Q: What does PET-OMat-S (machine-learned potential) give for RuSi2 in Fm-3m (on the lattice of NiSi2)?
A: The lowest q = 0 optical phonon frequency ν_opt (minus sign if imaginary) is 355.4 cm-1.

Task: estimate the PET-OMAD-S+D3(BJ) (machine-learned potential) result for InTe in P63/mmc.
Answer: lowest q = 0 optical phonon frequency ν_opt (minus sign if imaginary) 20.50 cm-1

Q: What does PBEsol give for orthorhombic RuIn2 in Fddd, no. 70?
A: The lowest q = 0 optical phonon frequency ν_opt (minus sign if imaginary) is 42.27 cm-1.

Q: What does GFN1-xTB (tight binding) give for NaCl-type InAs (ε_biax = -0.8% in the (111) plane)?
A: The lowest q = 0 optical phonon frequency ν_opt (minus sign if imaginary) is 205.3 cm-1.

Task: estimate the SevenNet-0 (machine-learned potential) result for tetragonal Na3Cl2Br in I4/mmm, no. 139.
Answer: lowest q = 0 optical phonon frequency ν_opt (minus sign if imaginary) 58.08 cm-1

Task: estimate the MACE-MPA-0 (machine-learned potential) result for monoclinic Cs2NaCuO2 in C2/m, no. 12.
Answer: lowest q = 0 optical phonon frequency ν_opt (minus sign if imaginary) 52.79 cm-1

Task: estimate the PET-MAD-S 1.6 (machine-learned potential) result for tetragonal CoNiSi4 in P4/mmm, no. 123 (+2% (001) biaxial strain, out-of-plane dimension fixed).
Answer: lowest q = 0 optical phonon frequency ν_opt (minus sign if imaginary) 184.8 cm-1

Task: estimate the PET-OMat-S (machine-learned potential) result for InGa3Al2N6 in Cm.
Answer: lowest q = 0 optical phonon frequency ν_opt (minus sign if imaginary) 96.32 cm-1

Q: What does PBE+D3 give for tetragonal PbSnO2 in P4mm, no. 99 ([001] axis strained uniaxially by +2%)?
A: The lowest q = 0 optical phonon frequency ν_opt (minus sign if imaginary) is 94.07 cm-1.

Task: estimate the LDA result for CdI2-type HfS2 (-3% (0001) biaxial strain, out-of-plane dimension fixed).
Answer: lowest q = 0 optical phonon frequency ν_opt (minus sign if imaginary) 154.4 cm-1

Q: What does PET-OMAD-S (machine-learned potential) give for rhombohedral BeHg3S3Se in R3m, no. 160?
A: The lowest q = 0 optical phonon frequency ν_opt (minus sign if imaginary) is 15.03 cm-1.

Task: estimate the PET-OMat-S (machine-learned potential) result for tetragonal CoO in P42/mmc, no. 131 (using the PdO cell parameters).
Answer: lowest q = 0 optical phonon frequency ν_opt (minus sign if imaginary) 145.2 cm-1

Q: What does GFN1-xTB (tight binding) give for cubic ordered CuI0.25Cl0.75 in P-43m, no. 215 (ε_biax = -3% in the (111) plane)?
A: The lowest q = 0 optical phonon frequency ν_opt (minus sign if imaginary) is 56.11 cm-1.

Task: estimate the MEAM (force field) result for trigonal Co2Pd in P-3m1, no. 164 (ε_biax = -2% in the (0001) plane).
Answer: lowest q = 0 optical phonon frequency ν_opt (minus sign if imaginary) 150.0 cm-1

Task: estimate the MACE-MPA-0 (machine-learned potential) result for NiAu2Sn in F-43m.
Answer: lowest q = 0 optical phonon frequency ν_opt (minus sign if imaginary) 79.93 cm-1

Task: estimate the GFN1-xTB (tight binding) result for a sheet of WMoSe4.
Answer: lowest q = 0 optical phonon frequency ν_opt (minus sign if imaginary) 88.28 cm-1

Task: estimate the PBE result for AsAlNSb in P3m1.
Answer: lowest q = 0 optical phonon frequency ν_opt (minus sign if imaginary) -130.3 cm-1

Q: What does MACE-MPA-0 (machine-learned potential) give for Eu2AgCuP2 in P-6m2?
A: The lowest q = 0 optical phonon frequency ν_opt (minus sign if imaginary) is 62.86 cm-1.

Q: What does CHGNet 0.3.0 (machine-learned potential) give for cubic Ni3Ga in Pm-3m, no. 221?
A: The lowest q = 0 optical phonon frequency ν_opt (minus sign if imaginary) is 125.9 cm-1.

Task: estimate the PBE result for a 2D slab of MoTe2 (-1.2% in-plane biaxial strain).
Answer: lowest q = 0 optical phonon frequency ν_opt (minus sign if imaginary) 114.7 cm-1

Q: What does rigid-ion Morse (force field) give for Zn2TiGeO6 in R3?
A: The lowest q = 0 optical phonon frequency ν_opt (minus sign if imaginary) is 146.2 cm-1.

Task: estimate the PBEsol result for LaTaO4 in Cmmm.
Answer: lowest q = 0 optical phonon frequency ν_opt (minus sign if imaginary) -150.2 cm-1, mean electronic dielectric constant ε_∞ 5.060 and orientationally averaged refractive index in the long-wavelength limit 2.249
Experimentally, LaTaO4 (monoclinic P21/c) has an electronic permittivity of 4.63 (ceramic, 300 K, infrared reflectivity fit).

Q: What does rigid-ion Morse (force field) give for orthorhombic ordered Ba0.5Sr0.5ZrO3 in Amm2, no. 38 (Amm2 symmetry before relaxation) (remark: doubtful)?
A: The lowest q = 0 optical phonon frequency ν_opt (minus sign if imaginary) is 75.84 cm-1.

Q: What does PET-OMAD-S (machine-learned potential) give for orthorhombic HfTa2NbC4 in Pmm2, no. 25?
A: The lowest q = 0 optical phonon frequency ν_opt (minus sign if imaginary) is 91.91 cm-1.